| Crystal | Space group | Case | Theory | Remark | Result | measured |
|---|---|---|---|---|---|---|
| orthorhombic platinum boride Pt3B | Pnma, No. 62 | - | SevenNet-0 (machine-learned potential) | - | volume 13.7 Å³/atom | - |
| orthorhombic Tl6SiGeF14 | Cmmm, No. 65 | under biaxial strain of +1.2% in the (100) plane | GGA-PBEsol | doubtful | hole mass (harmonic mean over directions) 1.167 m_e | - |
| rhombohedral Au2In3Bi intermetallic | R3m, No. 160 | - | GGA-PBE | - | density of states within about 0.2 eV of the Fermi level 0.389 states/eV per atom | - |
| monoclinic H2CdO2 | Cm, No. 8 | uniaxial [100] strain of +1% | PET-OMAD-S (machine-learned potential) | - | volume 9.8 Å³/atom | unstrained H2CdO2 (Cm): volume 9.85 Å³/atom (diffraction) |
| monoclinic iron gold boride FeAuB8 | C2/m, No. 12 | - | GGA-PBEsol | doubtful | formation energy 0.24 eV/atom | - |
| Cr2MnP3 | P-3m1 | - | GGA-PBEsol | - | volume 11.9 Å³/atom | - |
| HfZrCrN3 | P3m1 | +1.5% uniaxial strain along [1-100], other dimensions held | GGA-PBEsol | - | mean distance to the nearest neighbour 2.161 Å; shortest distance from Hf to its first shell of neighbours 2.193 Å; longest distance from Hf to its first shell of neighbours 2.257 Å | - |
| ScGaN2 | P3m1 | - | GGA-PBE | - | calculated band gap 2.28 eV | - |
| monoclinic TaW3Ag intermetallic | Cm, No. 8 | under an applied pressure of 2.5 GPa | r²SCAN | - | volume 16.3 Å³/atom | - |
| EuCa | P4/mmm | - | r²SCAN | not the ground state | lowest optical phonon at the zone centre (negative if imaginary) 89.59 cm⁻¹ | - |
| monoclinic cobalt hafnium zirconium silicide Co6HfZr2Si6 | C2/m, No. 12 | - | GGA-PBE | - | lattice constant a 10.34 Å; lattice constant b 3.738 Å; lattice constant c 11.21 Å; density 7.255 g/cm³; mean distance to the nearest neighbour 2.368 Å; β of the conventional cell 111.2 ° | - |
| orthorhombic Sn2AsBr | Amm2, No. 38 | uniaxial [100] strain of -1.5% | DFT-LDA | doubtful | density of states within about 0.2 eV of the Fermi level 0.179 states/eV per atom | - |
| GaTe | - | sheet | HSE03 | - | electron affinity 3.70 eV | - |
| tetragonal thallium telluride Tl2Te5 | I4/m, No. 87 | under biaxial strain of +0.8% in the (110) plane | PET-OMat-S+D3(BJ) (machine-learned potential) | - | energy relative to the unstrained cell 0.621 meV/atom; mean in-plane stress, positive in tension 0.364 GPa | - |
| orthorhombic Zr3Ta3Ga4 intermetallic | Amm2, No. 38 | - | GGA-PBE | - | calculated band gap 0.00 eV | - |
| monoclinic cesium indium copper oxide Cs2InCuO2 | C2/m, No. 12 | fixed Cs2AgCuO2 cell | r²SCAN | - | density of states within about 0.2 eV of the Fermi level 0.233 states/eV per atom | - |